* KLaCr<sub>2</sub>O<sub>6</sub> in P4/mmm, No. 123, at 2 GPa: GGA-PBE a-axis length 3.868 angstrom, c-axis length 7.538 angstrom, density ρ 5.566 g cm⁻³, mean NN distance 2.052 angstrom, min. O–1NN distance 1.818 angstrom, distance from O to its farthest first-shell neighbor 1.951 angstrom
* Zr3TiN2 in Pm: r²SCAN DOS within ~0.4 eV of E<sub>F</sub> 0.475 states/eV per atom
* Pb4Zn2SeTe5 in Pm, +1% uniaxial strain along [100], other dimensions held: GGA-PBE mean NN distance 2.852 angstrom, min. Se–1NN distance 2.931 angstrom, distance from Se to its farthest first-shell neighbor 3.195 angstrom
* wurtzite gallium arsenide in P6<sub>3</sub>mc, No. 186: PET-OMAD-S+D3(BJ) (machine-learned potential) mean atomic volume 22.0 Å3/atom; vs measured: GaAs (F-43m): volume 22.59 Å³/atom (diffraction)